| compound | symmetry | system | method | remark | electron affinity [eV] | experiment |
|---|---|---|---|---|---|---|
| (11-20)-oriented Ba1 Mg2 P2 surface | P-3m1 | 13.2 Å slab | PBE | - | 2.63 | - |
| (10-10)-oriented wurtzite AlN surface | - | 8.1 Å slab | r²SCAN | - | 2.83 | AlN (wurtzite, P63mc): electron affinity 1.9 eV (298 K) |
| (11-20)-oriented wurtzite CdTe surface | P6<sub>3</sub>mc | 9.4 Å slab | PBEsol | - | 3.95 | CdTe (cubic, F-43m): electron affinity 4.28 eV |
| (0 1 0)-oriented Ag1 Ga1 S1 Se1 surface | Cc | 4.1 Å slab | PBEsol | - | 3.78 | - |
| MgCdSe2 | R3m | (11-20) surface, 4.3 Å film | HSE06 | - | 3.31 | - |
| beta-ZrNCl | - | two-dimensional structure, 1-layer-thick film | vdW-DF-C09 | - | 4.87 | - |
| SiGe2N4 | P21/m | (010) surface, 6.0 Å film | PBEsol | - | 4.88 | - |
| (1 1 0)-oriented In1 N1 surface | F-43m | 7.1 Å slab | PBE+D4 | - | 4.66 | In1 N1 (P63mc): electron affinity 5.8 eV (approximate value) |
| (1 0 0)-oriented θ-Al<sub>2</sub>O<sub>3</sub> surface | - | 11.5 Å slab | PBEsol | - | 2.60 | Al2O3 (phase not stated): electron affinity 1.92 eV |
| ordered In<sub>0.5</sub>Ga<sub>0.5</sub>Se<sub>0.5</sub>Te<sub>0.5</sub> | P3m1 | two-dimensional structure, 1-layer-thick film | PBE+D3(BJ) | doubtful | 4.17 | - |
| rock-salt SrSe | Fm-3m | (110) surface, 6.6 Å film | PBE0@PBE | - | 2.07 | SrSe (Fm-3m): electron affinity 1.77 eV (temperature dependence of conductivity and thermionic emission) |
| (11-20)-oriented As2 Sr1 Zn2 surface | P-3m1 | 8.5 Å slab | optB88-vdW | - | 3.04 | - |